{"compound": "AgF2H", "space_group": "R-3m", "method": "DFT-LDA", "remark": "doubtful", "direction-averaged hole mass m_h (harmonic mean) [m0]": 4.939}
{"compound": "C16H4Cl4N4", "space_group": "P-1", "system": "-0.5% biaxial strain in the (010) plane", "method": "vdW-DF-C09", "computed energy band gap [eV]": 1.6}
{"compound": "ordered Rb0.5K0.5NbO3", "space_group": "Amm2", "method": "SevenNet-l3i5 (machine-learned potential)", "cell volume per atom [Å³ per atom]": 14}
{"compound": "Y7LuC3N", "space_group": "R3m", "system": "at 3 GPa", "method": "BEEF-vdW", "cell volume per atom [Å³ per atom]": 21}
{"compound": "PdAuAg2Sn6", "space_group": "P2", "system": "-1.6% uniaxial strain along [100]", "method": "r²SCAN", "largest Sn–ligand distance in the first coordination shell [angstrom]": 3.462, "average transverse strain [%]": 0.676}
{"compound": "YZn2Ga6", "space_group": "P6/mmm", "system": "on the lattice of YAl2Ga6", "method": "TM", "DOS near E_F (about ±0.2 eV) [states/eV per atom]": 0.426}
{"compound": "Zr3Pt2NiGe3", "space_group": "P3m1", "system": "+1% biaxial strain in the (11-20) plane, other dimensions held", "method": "DSH+SOC", "computed E_g^dir [eV]": 1.462}
{"compound": "PICl6", "space_group": "P-421m", "method": "TASK", "threshold energy for strong absorption (10 per micrometer) [eV]": 4.594, "reflectance R at λ = 589 nm [%]": 8.170, "real refractive index (589 nm)": 1.800, "589 nm extinction coefficient": 0.000, "real refractive index (193 nm)": 1.466, "193 nm extinction coefficient": 0.126}
{"compound": "VMnAl2", "space_group": "P4/mmm", "method": "r²SCAN", "net magnetic moment μ [μ_B/atom]": 0.8}
{"compound": "Pd7PbP2", "space_group": "I4/mmm", "method": "PET-OMat-S (machine-learned potential)", "lowest zone-center optical phonon frequency (negative if imaginary) [1/cm]": 51.72}
{"compound": "Si2CN4", "space_group": "Aea2", "system": "-4.5% biaxial strain in the (010) plane", "method": "GGA-PBEsol", "electron band mass [m0]": 0.77}
{"compound": "KRhBr6", "space_group": "R-3", "method": "BEEF-vdW", "formation energy per atom [eV/atom]": -0.7}
{"compound": "GeCl2F", "space_group": "I4/mmm", "method": "HSE", "theoretical density [g cm⁻³]": 2.767, "mean nearest-neighbour distance [angstrom]": 2.104, "lattice parameter along the a axis [angstrom]": 6.968, "lattice parameter c [angstrom]": 8.035, "average nearest-neighbor distance at the 2-coordinate Ge site [angstrom]": 2.009}
{"compound": "V9Ir", "space_group": "C2/m", "method": "PET-OMat-S (machine-learned potential)", "formation energy per atom [eV/atom]": -0.2}
{"compound": "TiPtTe4", "space_group": "P2/m", "method": "rev-vdW-DF2", "cell volume per atom [Å³ per atom]": 27}
{"compound": "Ca4Ir2RuPtN4", "space_group": "Fmmm", "method": "r²SCAN", "formation energy per atom [eV/atom]": -0.8}
{"compound": "ordered SnS1.5Se0.5", "space_group": "Pm", "method": "r2SCAN+D3(BJ)", "cell volume per atom [Å³ per atom]": 24}
{"compound": "tetragonal BaTiO3", "space_group": "P4mm", "method": "GGA-PBEsol", "cell volume per atom [Å³ per atom]": 13, "experimental value": "volume 12.86 Å³/atom (diffraction)"}
{"compound": "Mn2Co4GeSb", "space_group": "P4/mmm", "method": "PET-OMat-S (machine-learned potential)", "formation energy per atom [eV/atom]": -0.2}
{"compound": "InSb3S3Te3", "space_group": "Pm", "method": "r2SCAN+D3(BJ)", "average nearest-neighbor distance at the 6-coordinate In site [angstrom]": 2.843}
{"compound": "HfTaSi3C5", "space_group": "Cm", "method": "SevenNet-l3i5 (machine-learned potential)", "cell volume per atom [Å³ per atom]": 12}
{"compound": "hexagonal Mn3Sn", "method": "MACE-MPA-0 (machine-learned potential)", "bulk modulus [GPa]": 82, "experimental value": "bulk modulus 64.5 GPa (hexagonal kagome, antiferromagnetic, single crystal, 300 K, resonant ultrasound spectroscopy)"}
{"compound": "ScSi2", "space_group": "Cmcm", "system": "+3% shear strain between [010] and [100]", "method": "HSE", "DOS near E_F (about ±0.2 eV) [states/eV per atom]": 0.297, "strain energy per atom [meV per atom]": 4.307, "shear stress [GPa]": 2.700}
{"compound": "Hf2Ta3Si4", "space_group": "P2_1/c", "method": "GGA-PBEsol", "cell volume per atom [Å³ per atom]": 16}